Computed values

r2SCAN run on Mg₂IrCu₃ in R3̄m, No. 166, (011̄5) slab finished: E_surf = 1.61 J/m2
Boltzmann equation in r2SCAN run on NdZnSbO in P4/nmm, temperature: 300 finished: orientationally averaged κ_lat at room temperature from r2SCAN = 3.5 W/mK, lattice thermal conductivity along the least conductive direction at room temperature (BTE, r2SCAN) = 1.99 W/mK, κL,max/κL,min at room temperature (r2SCAN, BTE) = 2.10, ⟨Γ/ω⟩ (phonon BTE, r2SCAN, 300 K) = 2.47 %, wave-like tunneling fraction of the lattice thermal conductivity at room temperature from the Boltzmann transport equation with r2SCAN = 3.75 %
DD-RSH-CAM with spin-orbit coupling run on CuSbS₃ in R3̄, No. 148 finished: theoretical bandgap = 1.10 eV
ensemble Monte Carlo (on r2SCAN's valleys corrected by HSE06) run on Ge₂SiAs₃ in C2/m, No. 12 (remark: with couplings borrowed from higher states) finished: v_drift (electrons, F = 100 kV/cm) = 0.47 10⁷ cm/s
a learned potential, harmonic, on a structure that the potential relaxed and DFT didn't run on Hf3TiN2 in Amm2 finished: minimum optical mode frequency at Γ from a machine-learning force field (MLFF, imaginary modes negative) = 36 1/cm, maximum phonon frequency at Γ from a machine-learned interatomic potential (no NAC) = 586 1/cm, lowest phonon frequency at cell-doubling wavevectors from a machine-learning potential (negative if imaginary) = 72 1/cm, frequency of the most unstable phonon mode with a machine-learned interatomic potential (negative, or 0 if all modes are stable) = 0 1/cm, maximum phonon frequency (machine-learning potential) = 586 1/cm, average phonon frequency from a machine-learning interatomic potential = 287 1/cm
r2SCAN+U run on VB₂O₄ in C2/c, No. 15 finished: bulk modulus B = 203 GPa
r2SCAN run on CdGeAsP in I212121 finished: shear modulus = 35 GPa, elastic modulus (E) = 89 GPa
r2SCAN run on Rh₄Sn₃As in R3, No. 146 finished: bulk modulus B = 101 GPa
PBEsol run on Ba₃Ta₄O₁₂ in Im3̄m, No. 229, (310) slab finished: E_surf = 1.31 J/m2
an independent-particle absorption spectrum (r2SCAN+U, shifted to HSE06's gap) run on NdCu3Fe4O12 in Im-3, gap: HSE06, wavelength: 589, thickness: 50 (remark: 4f levels left out) finished: theoretical optical absorption edge minus bandgap = 0.01 eV, index of refraction at 589 nm = 4.15, birefringence at 589 nm = 0.000
r2SCAN run on hP16-tungsten triboride finished: magnetization M = 0.00 μ_B/atom
Boltzmann equation in r2SCAN run on YFeSbO₆ in C2, No. 5 (remark: without scattering by spins) finished: κL,max/κL,min at room temperature (r2SCAN, BTE) = 1.31, lattice thermal conductivity along the least conductive direction at room temperature (BTE, r2SCAN) = 6.72 W/mK, orientationally averaged κ_lat at room temperature from r2SCAN = 7.9 W/mK
r2SCAN run on AcNiZn₂ in Pnma, No. 62 finished: heat of formation = -0.29 eV atom⁻¹
r2SCAN run on Ca₃Al in P6₃/m, No. 176 finished: shear modulus = 10 GPa, elastic modulus (E) = 27 GPa
MPB, on r2SCAN with the gap of HSE06 run on tribarium silicate in I4/mcm, No. 140 finished: shortest wavelength with anomalous dispersion in a waveguide = 598 nm
r2SCAN run on CdGa10O16 in R3m finished: BTE-calculated LTC along the a axis at room temperature using r2SCAN = 6.23 W/mK, κL along b at room temperature (r2SCAN, phonon BTE) = 6.23 W/mK, κL along c at room temperature (r2SCAN-BTE) = 8.32 W/mK, phonon mean free path at which the normalized cumulative κL reaches 0.5 (BTE with r2SCAN, T = 300 K) = 67.2 nm, Tr(κL)/3 of the isotopically pure material at room temperature (BTE, r2SCAN functional) = 6.98 W/mK, fractional four-phonon contribution to the inverse lifetime of heat-carrying phonons at room temperature from Boltzmann transport theory at the r2SCAN level = 5.7 %
r2SCAN run on Sr₂Ag₃ in Cmcm, No. 63 finished: ρ = 5.74 g/cm³, E_compound − E_competing phases = 17 meV per atom, cohesive energy = 2.71 eV atom⁻¹, density of states at the Fermi level = 0.46 per eV per atom
r2SCAN run on PbTa3S6 in P63/mcm finished: spin polarization of the current (negative for minority spin) = 0.00 %, lowest intraband plasma frequency over all polarization directions = 0.60 eV, maximum plasma frequency over all directions = 2.76 eV, resistivity–MFP product = 38.6 10⁻¹⁶ Ω m², ρ × λ (best axis) = 26.4 10⁻¹⁶ Ω m², ρλ along the worst axis = 548.9 10⁻¹⁶ Ω m²
r2SCAN run on Lu2In in P63/mmc finished: ρ = 9.91 g/cm³, E_compound − E_competing phases = -10 meV per atom, cohesive energy = 4.10 eV atom⁻¹, density of states at the Fermi level = 0.93 per eV per atom
Boltzmann equation in r2SCAN+rVV10 run on MgCdZn₂Se₄ in I4̄2m, No. 121 finished: wave-like tunneling fraction of the lattice thermal conductivity at room temperature from the Boltzmann transport equation with r2SCAN = 1.52 %, κL,max/κL,min at room temperature (r2SCAN, BTE) = 1.11, lattice thermal conductivity along the least conductive direction at room temperature (BTE, r2SCAN) = 6.58 W/mK, ⟨Γ/ω⟩ (phonon BTE, r2SCAN, 300 K) = 1.12 %, direction-averaged lattice thermal conductivity κL at room temperature from dispersion-corrected r2SCAN = 7.07 W/mK
r2SCAN run on Ca₂ZnO₃ in Cmc2₁, No. 36 finished: r2SCAN-calculated ε_inf = 3.41
r2SCAN run on Rh2ZrSi in Pnma, (011) surface finished: E_surf = 2.15 J/m2
r2SCAN+rVV10 run on HgAlSbTe in R3m, (10-11) surface finished: E_surf = 0.58 J/m2
r2SCAN+U run on BiCrO₄F in C2/m, No. 12 finished: V/N = 16.0 Å3/atom
r2SCAN run on MoPt2-type VPt2 in Immm finished: heat of formation = -0.61 eV atom⁻¹; vs experiment: formation enthalpy = -111.6 kJ/mol (direct synthesis calorimetry at 1473 K)
r2SCAN, for the best-conducting or the mean polarisation run on Nd₄GeTe₃ in I4/mmm, No. 139 (remark: above a zero of ε1 at 1.35 eV that is too damped to count) finished: lowest plasmon energy (best-conducting or mean polarization) = 14.63 eV
Boltzmann equation in PET-MAD, on a structure that the potential relaxed and DFT didn't run on magnesium sulfide in P6₃mc, No. 186, temperature: 300 finished: direction-averaged lattice thermal conductivity at room temperature from the phonon BTE with a machine-learning interatomic potential = 41.74 W/mK, κL along the highest-κL direction (BTE, MLIP, 300 K) = 43.28 W/mK, lattice contribution to the thermal conductivity at room temperature, minimized over direction (Boltzmann equation, ML interatomic potential) = 40.97 W/mK, MLIP-based Boltzmann-transport lattice thermal conductivity anisotropy (highest/lowest direction) at room temperature = 1.06, isotopically pure mean κL at room temperature (MLIP, BTE) = 44.21 W/mK, average phonon linewidth-to-frequency ratio at room temperature from the Boltzmann transport equation with a machine-learned interatomic potential = 0.61 %
r2SCAN+rVV10, without spin-orbit coupling, over all directions run on Cs₂NaAsBr₆ in Fm3̄m, No. 225 finished: electron effective mass = 0.44 m_0
r2SCAN+rVV10 run on Pb₆WO₆(BO₃)₂ in Cmcm, No. 63 finished: magnetization M = 0.00 μ_B/atom
r2SCAN+DMFT at 600 K with a fixed double counting run on L21 Co₂CrGa finished: relative resistivity variation (assumed scattering rate 1/τ → 0.1/τ) = 10 %, paramagnetic DMFT electronic thermal conductivity at 600 K = 9.0 W/mK
Slack's formula on r2SCAN's elastic constants run on ZnInAsTe in R3m, No. 160 finished: Slack-model lattice thermal conductivity κL at room temperature = 5.3 W/mK
r2SCAN run on Ga₈O₅(BO₄)(BO₃)₃ in Cm, No. 8 finished: V/N = 11.3 Å3/atom